hcp zinc [P6<sub>3</sub>/mmc] by GGA-PBE → atomic volume 15.0 Å3/atom; vs lab value: volume = 15.21 Å³/atom (diffraction)
O2 Rb1 Sc1 [P6<sub>3</sub>/mmc] by SevenNet-l3i5 (machine-learned potential) → atomic volume 15.1 Å3/atom; vs lab value: volume = 14.63 Å³/atom (diffraction)
ordered Sr<sub>0.75</sub>Ca<sub>0.25</sub>Pb<sub>3</sub> [Im-3m] by r²SCAN → atomic volume 31.1 Å3/atom
Hf2 S6 Sn1 [C2/m] by PET-OMAD-S+D3(BJ) (machine-learned potential) → atomic volume 20.7 Å3/atom